Computed values

crystal, space group, system, expt., theory, volume [Å^3/atom]
Ca₃GeO, #74, uniaxial strain ε = +2.25% along [010], unstrained Ca3GeO (Pm-3m): volume 21.14 Å³/atom (diffraction), MACE-MPA-0 (machine-learned potential), 22.0
InAl₃N₃As, #8, -, -, HSE06, 16.1
Ti₈Cd, #139, -, -, PBEsol, 16.9
Ni3Se4, Fd-3m, +1.5% biaxial strain in the (001) plane, unstrained Ni3Se4 (C2/m): volume 16.79 Å³/atom (diffraction), r2SCAN, 17.7
Pb₆SSe₄Te, #156, -, -, GFN1-xTB (tight binding), 26.4
Li₂NiO₂, #164, parallel spins, Li2NiO2 (Immm): volume 9.39 Å³/atom (diffraction), PBEsol, 8.2
Bi₂S₂ICl, #156, -, -, rev-vdW-DF2, 30.3
Cd₂Hg₃S₃Se₂, #166, -, -, PBEsol, 21.2